Q: What does DFT-r2SCAN give for Mg14GaSb (Amm2)?
A: The volume is 22 Å³/atom.

Q: What does r²SCAN+U give for BaYb2CoO5 (Pnma)?
A: The field gradient Vzz (Ba) is 9.97 ×10²¹ V/m², the field gradient's asymmetry (Ba) is 0.24, the quadrupole coupling size (Ba) is 56.9 MHz, the highest NQR line (Ba) is 28.7 MHz, the field gradient Vzz (Co) is -8.52 ×10²¹ V/m² and the field gradient's asymmetry (Co) is 0.69.

Task: estimate the DFT-HSE06 result for double perovskite Ba2ScTaO6.
Answer: calculated least direct gap 4.68 eV, calculated band gap with spin-orbit coupling 4.61 eV and calculated least direct gap with spin-orbit coupling 4.61 eV
Measurements on Ba2ScTaO6 (Fm-3m) find a band gap of 4.66 eV (powder, diffuse reflectance).

Q: What does DFT-r2SCAN give for Sr3CuTa2O9 (C2/m)?
A: The volume is 13 Å³/atom.

Task: estimate the DFT-r2SCAN result for Ca2MnWN4 (Pmn21).
Answer: quadrupole coupling size (Mn) 13.3 MHz, highest NQR line (Mn) 3.99 MHz, field gradient Vzz (W) 17.2 ×10²¹ V/m² and field gradient's asymmetry (W) 0.54

Q: What does DFT-r2SCAN give for Pt2MnAl (P4/mmm)?
A: The sizes of spin moments (with spin-orbit coupling, Mn) is 4.10 μB.

Task: estimate the DFT-r2SCAN result for NbRh4Pt4 (I4/mmm).
Answer: mean Bader charge (Nb) 1.65 e, mean Bader charge (Rh) -0.05 e and mean Bader charge (Pt) -0.36 e

Task: estimate the r²SCAN+U result for BaMnO2Cl (Cmcm).
Answer: electron density of states mass 6.1 m_e, effective density of conduction states at 300 K 3.7e+20 per cm³, distance to the next conduction band of its spin 0.46 eV, hole mass 4.6 m_e, hole density of states mass 7.8 m_e and effective density of valence states at 300 K 5.4e+20 per cm³

Task: estimate the DFT-r2SCAN result for Ca2Ir (C2/m).
Answer: states at Fermi level with spin-orbit coupling 0.28 per eV per atom and cohesive energy with spin-orbit coupling 3.82 eV/atom

Q: What does DFT-r2SCAN give for MgHfZr (I4mm)?
A: The nearest neighbours (Hf–Hf) is 3.07 Å, the nearest neighbours (Mg–Mg) is 3.07 Å and the nearest neighbours (Zr–Zr) is 3.07 Å.

Q: What does DFT-r2SCAN give for Ca2NiFeN2 (Pmmm)?
A: The mean Bader basin volume (Ca) is 12.7 Å³, the mean Bader basin volume (Ni) is 18.2 Å³, the mean Bader basin volume (Fe) is 18.5 Å³ and the mean Bader basin volume (N) is 14.3 Å³.

Q: What does r²SCAN+U give for KCaCrO4 (P21/m)?
A: The nearest neighbours (Cr–O) is 1.69 Å, the nearest neighbours (Ca–O) is 2.34 Å and the nearest neighbours (K–O) is 2.70 Å.

Task: estimate the DFT-r2SCAN result for Sr6CrN5 (P63/mcm).
Answer: energy above hull 92 meV/atom, cohesive energy 4.00 eV/atom and density 4.32 g/cm³

Q: What does r²SCAN+rVV10 give for RbYCu2Sb2 (P-3m1)?
A: The states at Fermi level with spin-orbit coupling is 0.18 per eV per atom.

Q: What does DFT-r2SCAN give for Ni4Cu3Ga2 (P-3m1)?
A: The width of hyperbolic range is 0.00 eV and the mean interband ε2 from 800 to 2500 nm is 43.

Task: estimate the DFT-r2SCAN result for Y2Pd3Si2 (C2/m).
Answer: volume 18 Å³/atom